Ge (space group Ia-3) | DFT-r2SCAN (remark: without LO-TO splitting) | highest optical phonon frequency at Γ 250 1/cm [measured: Ge (Fd-3m): highest zone-centre phonon 301 cm⁻¹ (Raman spectroscopy)]
tetragonal CoNi12Au3 (space group P4/mmm, no. 123) | DFT-PBEsol (remark: without LO-TO splitting) | highest optical phonon frequency at Γ 280 1/cm
trigonal Pd9AuSn2 (space group P-3m1, no. 164) | MACE-MPA-0 (machine-learned potential) (remark: without LO-TO splitting) | highest optical phonon frequency at Γ 178 1/cm
monoclinic La4AlSbSe2 (space group P2/m, no. 10) | DFT-PBEsol (remark: without LO-TO splitting) | highest optical phonon frequency at Γ 234 1/cm
cubic Ta7Co (space group Pm-3, no. 200) | SevenNet-0 (machine-learned potential) (remark: without LO-TO splitting) | highest optical phonon frequency at Γ 193 1/cm
tetragonal Fe2NiSn (space group P4/mmm, no. 123), on the lattice of Ir2NiSn | MACE-MPA-0 (machine-learned potential) (remark: without LO-TO splitting) | highest optical phonon frequency at Γ 226 1/cm
orthorhombic VWB4 (space group Pmmm, no. 47) | PET-MAD-S 1.6 (machine-learned potential) (remark: without LO-TO splitting) | highest optical phonon frequency at Γ 910 1/cm
tetragonal PtNiAl2 (space group I-4m2, no. 119) | SevenNet-0 (machine-learned potential) (remark: without LO-TO splitting) | highest optical phonon frequency at Γ 305 1/cm